Task: estimate the DFT-r2SCAN result for the (10-11) surface of Cu6Zn (No. 148) (4.2 Å thick film).
Answer: computed VBM–CBM gap 0.00 eV

Task: estimate the rev-vdW-DF2 result for Sn3O4 (P21/c).
Answer: computed VBM–CBM gap 2.04 eV
Experiment gives Sn3O4 (P21/c) a band gap of 2.46 eV (powder, nanostructure, UV-vis diffuse reflectance).

Task: estimate the r2SCAN+SOC result for the (110) surface of MgRhSb (F-43m) (13.1 Å film).
Answer: computed VBM–CBM gap 0.00 eV

Task: estimate the OFR2 result for Na5LiO6 (R32).
Answer: computed VBM–CBM gap 1.65 eV

Task: estimate the DFT-HSE06 result for TiTcCoSn (No. 216).
Answer: computed VBM–CBM gap 0.77 eV

Task: estimate the rSCAN result for Cs2As3 (Fmmm).
Answer: computed VBM–CBM gap 0.68 eV

Task: estimate the DFT-HSE06 result for the (010) surface of TaNbMoP3 (Amm2) (4.9 Å film).
Answer: computed VBM–CBM gap 0.00 eV

Q: What does DFT-r2SCAN give for Ta7NbPb (No. 44)?
A: The computed VBM–CBM gap is 0.00 eV.

Task: estimate the DFT-PBEsol result for the (010) surface of RuRhTe4 (P21/c) (12.8 Å film).
Answer: computed VBM–CBM gap 0.00 eV

Q: What does DFT-HSE06 give for the (0001) surface of Pd2Ag7 (No. 162) (20.8 Å thick film)?
A: The computed VBM–CBM gap is 0.00 eV.

Q: What does r2SCAN+SOC give for the (001) surface of ScAu4 (No. 87) (8.1 Å thick film)?
A: The computed VBM–CBM gap is 0.00 eV.

Q: What does HSEsol give for CmCd3O4 (No. 221) (remark: doubtful)?
A: The computed VBM–CBM gap is 0.00 eV.

Task: estimate the DFT-PBEsol result for the (010) surface of Y2SSe2 (No. 71) (5.6 Å thick film).
Answer: computed VBM–CBM gap 1.54 eV

Q: What does HSE06+D3(BJ) give for ordered Hf0.25Zr0.5Ti0.25Te2 (No. 10)?
A: The computed VBM–CBM gap is 0.00 eV.

Task: estimate the DFT-r2SCAN result for the (101) surface of CuHfP2 (No. 129) (9.9 Å thick film).
Answer: computed VBM–CBM gap 0.00 eV

Q: What does DFT-r2SCAN give for a (001) film of AgFeO2 (thickness ≈ 10 Å, indices referred to the ordered cell)?
A: The computed VBM–CBM gap is 0.00 eV.

Task: estimate the DFT-HSE06 result for MoAsP (No. 1).
Answer: computed VBM–CBM gap 0.00 eV

Q: What does DFT-HSE06 give for Y3ScIn4 (P4/mmm)?
A: The computed VBM–CBM gap is 0.00 eV.

Task: estimate the DFT-HSE06 result for the (001) surface of InNiO3 (No. 62) (5.1 Å thick film).
Answer: computed VBM–CBM gap 1.51 eV

Q: What does PBEsol+DMFT give for FeSi2 (P42/mnm)?
A: The computed VBM–CBM gap is 0.24 eV.
Experiment gives FeSi2 (β, Cmce) a band gap of 0.86 eV (77 K, indirect, optical measurements).

Task: estimate the DFT-HSE06 result for the (100) surface of TaNi2Al5 (No. 139) (7.9 Å thick film).
Answer: computed VBM–CBM gap 0.00 eV

Q: What does SOGGA give for Co8Ni2Pt (No. 12)?
A: The computed VBM–CBM gap is 0.00 eV.

Task: estimate the DFT-HSE06 result for Zr4Pd2BiSb5 (I-42m).
Answer: computed VBM–CBM gap 0.00 eV

Q: What does DFT-HSE06 give for the (110) surface of V5Cr4Ni (No. 123) (4.1 Å thick film)?
A: The computed VBM–CBM gap is 0.00 eV.

Task: estimate the DFT-HSE06 result for the (110) surface of Fe2CoPtNi2 (No. 99) (5.5 Å thick film).
Answer: computed VBM–CBM gap 0.00 eV

Task: estimate the DFT-r2SCAN result for Pd3TeS2 (No. 155).
Answer: computed VBM–CBM gap 0.00 eV

Q: What does rVV10 give for B2 RhAl?
A: The computed VBM–CBM gap is 0.00 eV.

Q: What does HISS give for the (101) surface of Ta4IrCo (No. 124) (9.8 Å thick film)?
A: The computed VBM–CBM gap is 0.00 eV.

Q: What does DFT (LDA) give for Rb2ZrBr3Cl3 (No. 42)?
A: The computed VBM–CBM gap is 2.75 eV.

Q: What does DFT-r2SCAN give for BeZnS2 (Pmn21)?
A: The computed VBM–CBM gap is 3.30 eV.

Task: estimate the DFT (LDA) result for Pb4SnSSe4 (I4/m) (remark: doubtful: the gap is so narrow that the bands may be crossed or inverted).
Answer: computed VBM–CBM gap 0.06 eV

Task: estimate the DFT-r2SCAN result for the (110) surface of Hf2AgCu (No. 99) (9.4 Å thick film).
Answer: computed VBM–CBM gap 0.00 eV